crystal & symmetry & case & theory & result & observed \\
\hline
HgNO$_2$ & P2$_1$/c & - & BSE on r2SCAN & linear dichroism of the N K edge 18.19 Mb; depth of the N K edge's first peak under the conduction band by the Bethe-Salpeter equation 4.8 eV & - \\
Sr$_3$Sb$_2$Te$_2$S$_4$ & R$\bar{3}$m & - & HSE06 with spin-orbit coupling, on the junction's k-mesh & computed band gap of the junction's crystal, with spin-orbit coupling 1.02 eV & - \\
In$_2$Mg$_3$Se$_6$ & P$\bar{3}$m1 & - & DFT-r2SCAN & volume 25.2 Å³ per atom & - \\
AlCd$_2$AgTe$_4$ & I$\bar{4}$2m & (001) face & DFT-r2SCAN & surface energy 0.34 J/m² & - \\
CuLaSi & P6$_3$/mmc & - & phonons alone in PBEsol, at 300 K & mean free path of electrons at 300 K 8.0 nm & - \\
GeSi$_2$O$_6$ & C2 & - & r2SCAN, at 300 K with vibrations & volume at 300 K with vibrations by r2SCAN 13.07 Å³ per atom & - \\
PbCs$_6$F$_8$ & R$\bar{3}$ & - & PBE0 & volume 25.9 Å³ per atom & - \\
Y6MnBi2 & P-62m & - & r2SCAN+DMFT at 600 K with a fixed double counting, paramagnetic, from the conductivity under 0.5 eV & plasma energy of the conductivity under 0.5 eV by DMFT 2.79 eV & - \\
Al$_2$Cu$_5$Pd & P$\bar{4}$m2 & - & DFT-r2SCAN & net moment 0.00 μB per atom & - \\
Cs2PaF6 & P-3m1 & - & r2SCAN+rVV10 & computed least direct gap 1.85 eV & - \\
GeSeS & I212121 & - & r2SCAN+rVV10 & net moment 0.00 μB per atom & - \\
RbSbTeO6 & P312 & - & DFT-r2SCAN & density 4.69 g/cm³; energy above competing phases 24 meV/atom; cohesive energy 4.00 eV/atom & - \\
BaSeF & C2/m & - & DFT-r2SCAN & energy of formation -2.91 eV per atom & - \\
Ga$_4$Sm$_9$ & I4/m & - & DFT-r2SCAN & energy of formation -0.47 eV per atom & - \\
Ru$_3$Sr$_2$O$_8$ & C2/m & gap: own, wavelength: 248, period: 100, width: 30, height: 150 & r2SCAN, with independent particles & film's refractive index n at 248 nm 2.39; film's extinction coefficient k at 248 nm 0.60 & - \\
TlAg$_2$La$_3$ & P$\bar{3}$m1 & - & r2SCAN, from the optical spectrum & plasma energy of the free electrons 2.76 eV & - \\
AgIn2PSe2 & I-4m2 & - & r2SCAN+rVV10 & volume 26.9 Å³ per atom & - \\
LiBC & P6$_3$/mmc & - & DFT-HSE06 & computed least direct gap 1.95 eV & - \\
B2 IrSc & Pm$\bar{3}$m & - & revTPSS & volume 16.3 Å³ per atom & volume 16.48 Å³/atom (diffraction) \\
C-type La$_2$O$_3$ & - & - & DFT-HSE06 & static permittivity 17.0 & La2O3 (Ia-3): static permittivity 16 (film, 9 nm, MOS capacitance at room temperature) \\
orthorhombic HfCaO$_3$ & - & - & HSE06, on the structure from r2SCAN, of the electrons alone, at long wavelengths & birefringence in HSE06 0.014; refractive index in HSE06 1.965 & - \\
Pt3Ag4 & R-3m & spin-orbit: if heavy & Ziman's formula (on r2SCAN's electron-phonon coupling, with PBEsol's spin-orbit correction) & rise of the phonon-limited resistivity with temperature at 300 K in r2SCAN, with any correction for spin-orbit coupling 0.349 % per K & - \\
Hf3InN & Cmcm & (041) surface & DFT-r2SCAN & work function 4.26 eV & - \\
SnZrO$_4$ & P2/c & - & HSEsol & volume 11.9 Å³ per atom & - \\